monoclinic Mn$_{2}$AlSb (P2$_{1}$), under uniaxial strain of +1% in the [001] direction by DFT (PBE) => lattice constant a 4.924 Å, lattice constant b 4.981 Å, lattice constant c 4.993 Å, density 7.015 g/cm³, mean distance to the nearest neighbour 2.541 Å, shortest distance from Al to its first shell of neighbours 2.522 Å
rhombohedral Gd$_{2}$Fe$_{12}$Co$_{3}$Al$_{2}$ (R$\bar{3}$m) by PBE+U => lattice constant a 8.436 Å, lattice constant c 12.58 Å
corundum-type divanadium trioxide (R$\bar{3}$c) by DFT (PBE) => lattice constant a 4.859 Å, lattice constant c 14.33 Å, density 5.095 g/cm³, mean distance to the nearest neighbour 1.972 Å [observed: a = 4.952, c = 14.002 Å (diffraction at ambient pressure), density = 4.87 g/cm³ (corundum, given as specific gravity)]
TiSi (Cmmm), +3% biaxial strain in the (001) plane by DFT (PBE) => lattice constant a 3.752 Å, lattice constant b 4.354 Å, lattice constant c 3.711 Å, density 4.161 g/cm³, mean distance to the nearest neighbour 2.638 Å, shortest distance from Ti to its first shell of neighbours 2.638 Å [observed: unstrained TiSi (orthorhombic, Pnma): density = 4.34 g/cm³ (printed as specific gravity)]